Simulation summary

Compound; Symmetry; System; Theory; Remark; Result; measured
B2AsSb; R3m; -; DFT-PBE; -; volume 16.2 Å³/atom; -
W2NbMoGe2Si6; Pm; (001)-plane biaxial strain: +2%; PBEsol+SOC; -; density of states within about 0.4 eV of the Fermi level 0.242 states/eV per atom; -
WGeSi; Amm2; -1% uniaxial strain along [010]; DFT-r2SCAN; -; "energy relative to the unstrained cell 1.957 meV/atom; uniaxial stress, positive in tension -4.357 GPa"; -
ordered Al0.75Ga0.25Sb0.5As0.5; Fmm2; -; DFT-PBE; doubtful; mean electron mass 0.07 m_e; -
GaAlO3; Cm; +1% uniaxial strain along [010]; DFT (LDA); -; theoretical smallest direct gap 2.866 eV; GaAlO3 (alloy, R-3c): band gap 6.45 eV (film, XPS energy-loss onset)
K2SeBr6; Fm-3m; at a pressure of 2 GPa; DFT (LDA); -; lowest optical phonon at the zone centre (negative if imaginary) -37.52 cm⁻¹; -
ordered W0.25Mo0.75S0.75Se1.25; P3m1; -; PBE+D3(BJ); -; hole mass (harmonic mean over directions) 1.058 m_e; -
Mg2GeTiO6; P4/mmm; -; DFT-PBEsol; -; "density 4.186 g/cm³; mean distance to the nearest neighbour 2.000 Å; lattice constant a 3.763 Å; lattice constant c 7.429 Å; mean distance from the Ge site to its 6 nearest neighbours 1.856 Å"; -
ordered In0.5Al0.5ScO3; R3; (0001)-plane biaxial strain: +1%; DFT (LDA); -; theoretical band gap 3.51 eV; -
wurtzite InSb; P63mc; -; DFT-PBEsol; without LO-TO splitting; top optical phonon 175 cm-1; InSb (zinc blende, F-43m): highest zone-centre phonon 180 cm⁻¹ (Raman spectroscopy)
HfPtS2Te2; -; atomically thin sheet; DFT-PBEsol; -; work function 4.64 eV; -
ordered Cd0.25Zn0.75O; P3m1; under uniaxial strain of +1.5% in the [0001] direction; DFT-PBEsol; -; mean transverse strain -0.553 %; -
B4Al4NP7; Cm; -; SevenNet-0 (machine-learned potential); -; energy of formation -0.20 eV/atom; -
TiTaN2; P4/mmm; -; LAK; doubtful: it includes the strain energy of another functional's geometry; energy of formation -1.34 eV/atom; -
wurtzite MnO; P63mc; no spin; DFT-PBE; doubtful: it includes the strain energy of another functional's geometry; energy relative to the ferromagnetic start 459.6 meV per Mn atom; -
Al3P2As; P3m1; -; PET-OMAD-S (machine-learned potential); -; lowest optical phonon at the zone centre (negative if imaginary) 70.94 cm⁻¹; -